[DFT-PBEsol] tetragonal Ti3Mn2Ru (space group P4/mmm): density of states within about 0.4 eV of the Fermi energy = 0.856 states/eV per atom, electron spin polarization in an energy window around EF = -29.38 %, maximum phonon frequency at Γ (simulation cell) = 321.8 1/cm, maximum site-projected spin moment = 0.728 Bohr magnetons
[DFT-HSE06] LuWN3 (space group P21/m): calculated energy gap = 2.11 eV
[N12] Hg2SnSiP4 (space group I-4): lowest optical-branch frequency at the BZ center (negative for an imaginary mode) = 43.26 1/cm
[rVV10] Mo2SSe2Te (space group P3m1) (remark: without LO-TO splitting): highest optical phonon frequency at Γ = 340 1/cm
[GW (G₀W₀@HSE06)] NbIrPb (space group F-43m): calculated energy gap = 1.06 eV
[PET-OMAD-S (machine-learned potential)] rhombohedral CdZn6S7 (space group R3m): average volume per atom = 19.9 Å^3/atom
[TM] tetragonal ordered Hf0.5Zr0.5AgCuAl (space group P-4m2) (remark: doubtful: it includes the strain energy of another functional's geometry): heat of formation = -0.18 eV per atom
[BEEF-vdW] monoclinic Pt3TeSSe4 (space group Cm) (remark: doubtful: it relaxed to a cell whose proportions differ from the given one's by over 8%): alloy formation enthalpy from the Cm parent compounds Pt3S2Se4 and Pt3Te2Se4 = 3.363 meV/atom
[rVV10] rhombohedral Ge3Bi2S6 (space group R3m): heat of formation = -0.39 eV per atom
[PET-OMat-S (machine-learned potential)] zinc orthosilicate phase III, (010) in-plane biaxial strain of -0.5%: average volume per atom = 12.9 Å^3/atom; vs observed: unstrained Zn2SiO4 (R-3): volume 12.42 Å³/atom (diffraction)
[DFT-PBEsol] tetragonal Zr3Sc2Zn (space group P4/mmm) (remark: without LO-TO splitting): highest optical phonon frequency at Γ = 190 1/cm
[DFT-PBEsol] orthorhombic ZrSc2Pt3Pd3In3 (space group Imm2), (100) in-plane biaxial strain of -1%: density of states within about 0.4 eV of the Fermi energy = 0.512 states/eV per atom, strain energy Es = 2.604 meV/atom, average of the two in-plane principal stresses (tension taken as positive) = -2.496 GPa
[BEEF-vdW] monoclinic In4As2NP (space group Cm) (remark: without LO-TO splitting): highest optical phonon frequency at Γ = 416 1/cm
[HSE12] monoclinic SrCa2Ag2Zn (space group C2/m): average volume per atom = 27.8 Å^3/atom
[DFT-r2SCAN] Y3AlO (space group Pm-3m): heat of formation = -1.50 eV per atom
[DFT-PBEsol] monoclinic K2YBiS4 (space group P2/m), uniaxial strain ∥ [100]: +2.25%: lowest optical-branch frequency at the BZ center (negative for an imaginary mode) = 60.02 1/cm
[DFT (LDA)] trigonal CrCdInF6 (space group P312) (remark: doubtful: it relaxed to a cell whose proportions differ from the given one's by over 8%): maximum site-projected spin moment = 2.949 Bohr magnetons
[rVV10] monoclinic ZrNbSe2Te2 (space group P2/m): density ρ = 6.156 g cm⁻³, mean distance to the closest neighbouring atom = 2.738 angstrom, unit-cell edge length a = 6.497 angstrom, b = 3.748 angstrom, length of lattice vector c = 6.623 angstrom, lattice angle β of the conventional cell = 92.77 degrees
[DFT-PBEsol] rhombohedral ordered Mg0.5Cd0.5Te (space group R3m), -3% strain along the [0001] axis, no transverse cell relaxation: strain energy Es = 6.012 meV/atom, σ_uniaxial (tensile > 0) = -1.862 GPa
[DFT-r2SCAN] TiPdTe4 (space group P-3m1): average volume per atom = 27.7 Å^3/atom
[HSEsol] Y2S2Se (space group Immm), on the lattice of Sc2S2Se: calculated energy gap = 1.83 eV
[DFT-HSE06] HgZn7S6Te2 (space group P3m1), +3% biaxial strain in the (0001) plane, other dimensions held: calculated energy gap = 0.94 eV
[OFR2] cubic ZrV3 (space group Fm-3m): average volume per atom = 15.2 Å^3/atom
[HISS+SOC] Hf2PdNi3Al2 (space group P-4m2): density of states within about 0.2 eV of the Fermi energy = 0.439 states/eV per atom
[DFT-HSE06] tetragonal bismuth oxytelluride (Bi2O2Te) (space group I4/mmm), (110) in-plane biaxial strain of -1.6% (remark: without LO-TO splitting): highest optical phonon frequency at Γ = 424 1/cm
[DFT-HSE06] tetragonal titanium orthosilicate (TiSiO4) (space group I41/a) (remark: without LO-TO splitting): highest optical phonon frequency at Γ = 919 1/cm
[DFT (LDA)] orthorhombic ordered In0.5Al0.5P0.5Sb0.5 (space group Pmm2), (001) in-plane biaxial strain of -1%: strain energy Es = 1.499 meV/atom, average of the two in-plane principal stresses (tension taken as positive) = -0.919 GPa
[DFT-r2SCAN] rhombohedral ordered Mg0.5Cd0.5S0.5Te0.5 (space group R3m) (remark: doubtful): κL,c(300 K) = 5.071 W/m-K
[DFT-HSE06] cubic BaFeO3 (space group Pm-3m), at 1.5 GPa: density of states within about 0.2 eV of the Fermi energy = 0.089 states/eV per atom, electron spin polarization in an energy window around EF = 100 %, maximum site-projected spin moment = 3.709 Bohr magnetons
[DFT-r2SCAN] CaYSeS (space group R3m): lowest optical-branch frequency at the BZ center (negative for an imaginary mode) = 154.6 1/cm
[PET-MAD-S 1.6 (machine-learned potential)] orthorhombic TiMo5IrAg (space group Pmm2): bulk elastic modulus = 191 GPa
[DFT-PBEsol] monoclinic LaBiO4 (space group C2/c): θD from elastic constants = 354.5 K